{"compound": "rock-salt zinc oxide", "method": "HSE06", "calculated band gap [eV]": 2.67, "measured": "ZnO (wurtzite, P63mc): band gap 3.37 eV"}
{"compound": "Ti2Cd", "space_group": "I4/mmm", "method": "PBEsol", "remark": "without LO-TO splitting", "top optical phonon [cm⁻¹]": 274}
{"compound": "InAuAgSb", "space_group": "P3m1", "method": "PBEsol", "resistivity at 300 K [μΩ cm]": 12.8}
{"compound": "NaSrSb", "space_group": "P-62m", "system": "using the NaSrAs cell parameters", "method": "HSE06@PBE", "calculated smallest direct gap [eV]": 1.534}
{"compound": "wurtzite GeC", "space_group": "P63mc", "system": "-1% biaxial strain in the (0001) plane", "method": "PBEsol", "lowest optical phonon at the zone centre (negative if imaginary) [cm⁻¹]": 149.8, "mean lattice thermal conductivity at 300 K [W/(m K)]": 273.1, "lattice thermal conductivity across the c axis at 300 K [W/(m K)]": 281.2, "lattice thermal conductivity along the c axis at 300 K [W/(m K)]": 257.1, "mean lattice thermal conductivity at 300 K with a single isotope of each element [W/(m K)]": 892.6}
{"compound": "SiC", "space_group": "P3m1", "system": "at 7.5 GPa", "method": "PBEsol", "lowest optical phonon at the zone centre (negative if imaginary) [cm⁻¹]": 163.3, "mean lattice thermal conductivity at 300 K [W/(m K)]": 494.6, "lattice thermal conductivity across the c axis at 300 K [W/(m K)]": 530.4, "lattice thermal conductivity along the c axis at 300 K [W/(m K)]": 423.1, "mean lattice thermal conductivity at 300 K with a single isotope of each element [W/(m K)]": 568.3, "measured": "SiC (4H, P63mc): thermal conductivity 4.9 W/(cm K), or 490 W/(m K) (very high purity, lightly n-type); SiC (4H, P63mc) at ambient pressure: thermal conductivity 345 W/(m K) (single crystal, along c, 300 K, semi-insulating); SiC (6H, P63mc) at ambient pressure: thermal conductivity 4.9 W/(cm K) (in the basal plane, 298 K)"}
{"compound": "mercury sulfide", "space_group": "P63mc", "method": "Stillinger-Weber (force field)", "volume [Å³ per atom]": 25.1, "measured": "HgS (F-43m): volume 25.05 Å³/atom (diffraction)"}
{"compound": "rock-salt calcium sulfide", "method": "LDA", "volume [Å³ per atom]": 21.5, "measured": "volume 23.03 Å³/atom (diffraction)"}
{"compound": "TiW2N3", "space_group": "P-6m2", "method": "PBEsol", "density of states within about 0.2 eV of the Fermi level [states/eV per atom]": 0.363, "Drude plasma energy (mean over directions) [eV]": 4.225, "Drude plasma energy (in the basal plane) [eV]": 4.594, "Drude plasma energy (along c) [eV]": 3.369, "resistivity times mean free path, ρλ (mean over directions) [10⁻¹⁶ Ω m²]": 12.29, "resistivity times mean free path, ρλ (in the basal plane) [10⁻¹⁶ Ω m²]": 10.88}
{"compound": "KI", "space_group": "Pm-3m", "method": "PBEsol", "remark": "without LO-TO splitting", "top optical phonon [cm⁻¹]": 75, "measured": "KI (Fm-3m): highest zone-centre phonon 101 cm⁻¹ (film, far-infrared transmission)"}
{"compound": "antiperovskite Ni3InN", "method": "PBEsol", "density [g/cm³]": 9.091, "mean distance to the nearest neighbour [Å]": 2.068, "lattice constant a [Å]": 3.819, "mean distance from the In site to its 12 nearest neighbours [Å]": 2.700, "measured": "a = 3.845 Å (powder diffraction)"}
{"compound": "TiSiC2", "space_group": "R3m", "method": "LDA", "remark": "doubtful: it includes the strain energy of another functional's geometry", "energy of formation [eV per atom]": -0.09}
{"compound": "gallium nitride", "system": "under 9 GPa", "method": "GW (G0W0@PBE)", "calculated smallest direct gap [eV]": 3.430, "measured": "GaN (P63mc) at ambient pressure: band gap 3.5 eV (bulk)"}
{"compound": "InAlP2", "space_group": "P3m1", "method": "PBEsol", "calculated band gap [eV]": 1.37, "measured": "Al0.5In0.5P (alloy, F-43m): smallest direct gap 2.61 eV (film, 6e+17 carriers per cm³, p-type cladding layer in laser structure, photoreflectance)"}
{"compound": "CsNaCl2", "space_group": "P4/mmm", "method": "PBEsol", "remark": "doubtful: the cell and its end members may not have kept one structure", "energy of mixing from NaCl and CsCl in the Fm-3m structure [meV/atom]": 153.3}
{"compound": "WC-type vanadium nitride", "space_group": "P-6m2", "method": "PET-OMAD-S (machine-learned potential)", "elastic constant C44 [GPa]": 244.7, "Poisson's ratio (Hill average)": 0.175, "longitudinal speed of sound in a polycrystal [km/s]": 10.05, "transverse speed of sound in a polycrystal [km/s]": 6.306, "elastic Debye temperature [K]": 1020, "measured": "VN (Fm-3m): Poisson's ratio 0.256 (film, VRH average of measured elastic constants), Debye temperature 420 K (calorimetric)"}
{"compound": "magnesium oxide", "system": "ε_biax = +1% in the (110) plane", "method": "rigid-ion Morse (force field)", "energy relative to the unstrained cell [meV/atom]": 1.982, "mean in-plane stress, positive in tension [GPa]": 3.291}
{"compound": "NbRh", "space_group": "P4/mmm", "method": "PBEsol", "bulk modulus [GPa]": 245}
{"compound": "PtCoO2 delafossite", "system": "biaxially strained by +4.5% in the (0001) plane, cell otherwise fixed", "method": "r2SCAN", "density of states within about 0.2 eV of the Fermi level [states/eV per atom]": 0.105, "Drude plasma energy (mean over directions) [eV]": 4.503, "Drude plasma energy (in the basal plane) [eV]": 5.514, "resistivity times mean free path, ρλ (mean over directions) [10⁻¹⁶ Ω m²]": 23.75, "resistivity times mean free path, ρλ (in the basal plane) [10⁻¹⁶ Ω m²]": 15.84, "energy relative to the unstrained cell [meV/atom]": 63.16}
{"compound": "TaNb", "space_group": "P4/nmm", "system": "using the TaMo cell parameters", "method": "LDA", "calculated band gap [eV]": 0.00}
{"compound": "LiZnGe", "space_group": "P63mc", "method": "PBEsol", "bulk modulus [GPa]": 58}
{"compound": "ScGaN2", "space_group": "R-3m", "method": "HSE06", "calculated smallest direct gap [eV]": 4.277}
{"compound": "rock-salt tin telluride", "method": "PBE", "volume [Å³ per atom]": 32.7, "measured": "volume 31.11 Å³/atom (diffraction)"}
{"compound": "AuAg2In", "space_group": "P3m1", "method": "PET-OMat-S (machine-learned potential)", "remark": "doubtful: it relaxed to a cell whose proportions differ from the given one's by over 8%", "elastic constant C44 [GPa]": 28.52, "Poisson's ratio (Hill average)": 0.406, "longitudinal speed of sound in a polycrystal [km/s]": 2.757, "transverse speed of sound in a polycrystal [km/s]": 1.098, "elastic Debye temperature [K]": 137.3}